monoclinic LiSbS₂ [C2/c, No. 15], -1% biaxial strain parallel to (100) by GGA-PBEsol → volume 19 Å³/atom
tetragonal Al₅W₂Ta₃ [P4/mmm, No. 123] by LDA → volume 16 Å³/atom
Rb2SeBr6 [Fm-3m] by r²SCAN → volume 33 Å³/atom
VWCr2N2 [P4mm] by GGA-PBE (remark: doubtful) → formation energy -0.5 eV/atom
tetragonal SnPb₄Te₅ [I4/mmm, No. 139] by PET-MAD-S 1.6 (machine-learned potential) → bulk modulus 39 GPa
RhCo3 [Cmmm], +1.6% biaxial strain in the (010) plane by GGA-PBE → lattice constant a 5.222 Å, lattice constant b 7.026 Å, lattice constant c 2.627 Å, density 9.639 g/cm³, mean distance to the nearest neighbour 2.552 Å, shortest distance from Co to its first shell of neighbours 2.552 Å
double perovskite BiNaCs₂F₆ by GGA-PBEsol → density 5.313 g/cm³, mean distance to the nearest neighbour 2.460 Å, lattice constant a 9.145 Å, mean distance from the Bi site to its 6 nearest neighbours 2.260 Å; vs experiment: a = 9.19 Å (diffraction)
Zr2CN [P4/mmm] by MACE-MPA-0 (machine-learned potential) → lowest optical phonon at the zone centre (negative if imaginary) 176.2 cm⁻¹
orthorhombic ordered Mo₀.₇₅W₀.₂₅S₂ [Imm2, No. 44], -2% biaxial strain parallel to (010) by optB88-vdW → volume 18 Å³/atom
Cr2HfAlN4 [P2/m] by WC (remark: doubtful: it includes the strain energy of another functional's geometry) → formation energy -1.0 eV/atom
orthorhombic NbVO₄ [Cmmm, No. 65], uniaxial strain ∥ [100]: -4.5%, transverse dimensions constant by MACE-MPA-0 (machine-learned potential) → energy relative to the unstrained cell 32.72 meV/atom, uniaxial stress, positive in tension -21.30 GPa
PbSi2N4 [Pm] by GFN1-xTB (tight binding) → volume 13 Å³/atom
hexagonal WRuCN [P6̄m2, No. 187] by GGA-PBE → density of states within about 0.2 eV of the Fermi level 0.653 states/eV per atom
Bi2Te3, sheet, +1.5% biaxial strain in its plane by LDA → lowest optical phonon at the zone centre (negative if imaginary) 40.47 cm⁻¹
cubic TiBaO₃ [Pm3̄m, No. 221], -2.4% [110] uniaxial strain by r²SCAN (remark: without LO-TO splitting) → highest zone-center phonon frequency 495 cm-1; vs experiment: unstrained TiBaO3 (P4mm): highest zone-centre phonon 515 cm⁻¹ (single crystal, Raman)
monoclinic CrNaO₂ [C2/m, No. 12], applied [010]–[001] shear of +2.25% by r²SCAN → largest spin moment on one atom 2.827 μB, energy relative to the unstrained cell 1.118 meV/atom, shear stress 1.567 GPa
CrMoN2 [P-3m1], P-3m1 order with 25% unlike pairs by GGA-PBEsol → computed band gap 0.0 eV
zinc-blende InP [F-43m], +1.5% uniaxial strain along [110] by LDA → mean electron effective mass 0.04 m_e; vs experiment: unstrained InP (F-43m): electron mass 0.079 m_e (interband magnetooptic transitions)
hexagonal WTaSe₄ [P6̄m2, No. 187], +1.5% biaxial strain in (0001), no Poisson relaxation by r²SCAN → density of states within about 0.2 eV of the Fermi level 0.398 states/eV per atom
trigonal Pb₆S₅Se [P3̄m1, No. 164] by MACE-MPA-0 (machine-learned potential) → shear modulus (Hill average) 24.32 GPa, Young's modulus (Hill average) 62.53 GPa, elastic constant C11 79.30 GPa, elastic constant C12 28.32 GPa, elastic constant C13 38.32 GPa, elastic constant C33 69.59 GPa
orthorhombic ordered Pd₂Ge₀.₅Si₀.₅ [Pmmn, No. 59], at a pressure of 6 GPa by revTPSS → density of states within about 0.4 eV of the Fermi level 0.429 states/eV per atom
monoclinic NiPt₂IrSi₄ [Pm, No. 6], -1.5% biaxial strain parallel to (100) by GGA-PBE → density of states within about 0.2 eV of the Fermi level 0.240 states/eV per atom
B2 CsCl, +0.75% biaxial strain parallel to (001) by r²SCAN → computed smallest direct gap 5.846 eV; vs experiment: unstrained CsCl (CsCl type, Pm-3m): band gap 8.3 eV (mostly low-temperature values)
trigonal HgSrBaAs₂ [P3m1, No. 156], +3% [11̄00] uniaxial strain by GGA-PBEsol → lattice constant a 4.696 Å, lattice constant c 8.017 Å, density 6.373 g/cm³, mean distance to the nearest neighbour 2.998 Å, shortest distance from Sr to its first shell of neighbours 3.047 Å, longest distance from Sr to its first shell of neighbours 3.736 Å
Pd3HgCd3Sn [Pm], -2% biaxial strain in the (100) plane by SevenNet-l3i5 (machine-learned potential) → energy relative to the unstrained cell 5.093 meV/atom, mean in-plane stress, positive in tension -2.189 GPa
Si by r2SCAN+rVV10 → computed band gap 0.7 eV; vs experiment: band gap 1.12 eV (diamond cubic, 300 K, absorptance spectroscopy with Tauc analysis)
cubic WAgO₃ [Pm3̄m, No. 221] by optB86b-vdW → density of states within about 0.2 eV of the Fermi level 0.235 states/eV per atom
hexagonal MoTaN₂ [P6̄, No. 174] by LAK → density of states within about 0.4 eV of the Fermi level 0.500 states/eV per atom
rhombohedral Ni₃FeS₈ [R3̄, No. 148] by GGA-PBEsol → density of states within about 0.4 eV of the Fermi level 0.687 states/eV per atom
FeCo2Si [Fm-3m], +0.5% biaxial strain in the (001) plane by GGA-PBEsol → volume 11 Å³/atom
Ge4Te3Se [R3m] by GGA-PBEsol → bulk modulus 43 GPa
rock-salt CrN by GGA-PBE (remark: not the ground state) → bulk modulus 201 GPa; vs experiment: bulk modulus 257 GPa (powder, 300 K, synchrotron X-ray diffraction in a large-volume press)